DFT results

Task: estimate the MACE-MPA-0+D3(BJ) (machine-learned potential) result for La4N2S3 in Pnnm, no. 58 (remark: doubtful: it relaxed to a cell whose proportions differ from the given one's by over 8%; without LO-TO splitting).
Answer: highest phonon wavenumber at q = 0 (without LO–TO splitting) 454 cm^-1

Q: What does SCAN give for MgSnAs2 in R3m (+1.5% uniaxial strain along [0001]) (remark: doubtful)?
A: The electronic DOS in a window of about ±0.2 eV centered on the Fermi energy is 0.051 states/eV per atom.

Q: What does rVV10 give for SnSrO2 in P4mm, no. 99?
A: The density is 5.573 g/cm^3, the nearest-neighbor distance averaged over all atoms is 2.304 Å, the lattice constant a is 4.207 Å, the c lattice constant is 4.013 Å and the ⟨dNN⟩ (Sr site, 4-fold coordination) is 2.483 Å.

Q: What does LDA give for Ti2ZrPb3O9 in Pmm2, no. 25 (-1% biaxial strain in the (001) plane)?
A: The calculated minimum direct band gap is 2.271 eV.

Task: estimate the PET-MAD-S 1.6+D3(BJ) (machine-learned potential) result for GaB5N4P2 in Amm2, no. 38.
Answer: lowest zone-centre optic mode frequency (negative when imaginary) -82.53 cm^-1

Q: What does r2SCAN+D3(BJ) give for Hg2TeO3 in Pma2, no. 28 (at 0.5 GPa)?
A: The calculated bandgap is 2.23 eV.

Q: What does PET-OMat-S (machine-learned potential) give for a two-dimensional (2D) nanosheet of FeCrBr6 (-1.6% biaxial strain in its plane) (remark: not the ground state)?
A: The strain energy is 2.974 meV/atom and the average in-plane stress (tensile positive) is -0.727 N/m.

Task: estimate the SevenNet-0+D3(BJ) (machine-learned potential) result for LaSi2TaO8 in I-4m2, no. 119.
Answer: E_form -2.93 eV atom⁻¹

Task: estimate the PBE result for β-GeTe.
Answer: V/N 27.2 Å³ per atom
When it is measured, the volume is 26.81 Å³/atom (diffraction).

Q: What does rev-vdW-DF2 give for AlGaB2N4 in P3m1, no. 156 (at 8 GPa)?
A: The density is 4.630 g/cm^3, the nearest-neighbor distance averaged over all atoms is 1.715 Å, the minimum first-shell distance around N is 1.513 Å, the longest center-to-vertex distance in the N coordination polyhedron is 1.873 Å and the volumetric strain is -25.92 %.

Q: What does AM05 give for Li2Br3 in R-3c, no. 167 (on the lattice of Li2I3)?
A: The electronic DOS in a window of about ±0.2 eV centered on the Fermi energy is 1.398 states/eV per atom.

Task: estimate the PBE result for ordered AlP0.2As0.8 in R3m, no. 160.
Answer: V/N 23.0 Å³ per atom